Computed values

GGA-PBEsol gives AgBi3Br2O4 (space group #38) a cell volume per atom of 18.9 Å3/atom.
GGA-PBEsol gives chalcopyrite BeN2Si (space group #122) a cell volume per atom of 8.3 Å3/atom. In the lab, BeN2Si (Pna21) shows a volume of 8.36 Å³/atom (diffraction).
rVV10 predicts that PdTe4V (space group #8) has a cell volume per atom of 26.6 Å3/atom.
PET-MAD-S 1.6 (machine-learned potential) gives GeSi2Ta3Ti3 (space group #189) a cell volume per atom of 15.8 Å3/atom.
GGA-PBEsol gives In2S4Zn (space group #111) a cell volume per atom of 23.4 Å3/atom. Measurements on In2S4Zn (R3m) find a volume of 22.65 Å³/atom (diffraction).
EAM (force field) gives Fe4NiPt3 (space group #123) a cell volume per atom of 12.4 Å3/atom.
r2SCAN+D3(BJ) predicts that Ni2PTe2 (space group #194) has a cell volume per atom of 19.3 Å3/atom.
r²SCAN predicts that Ti2MoCu (space group P4/mmm) has a cell volume per atom of 15.1 Å3/atom.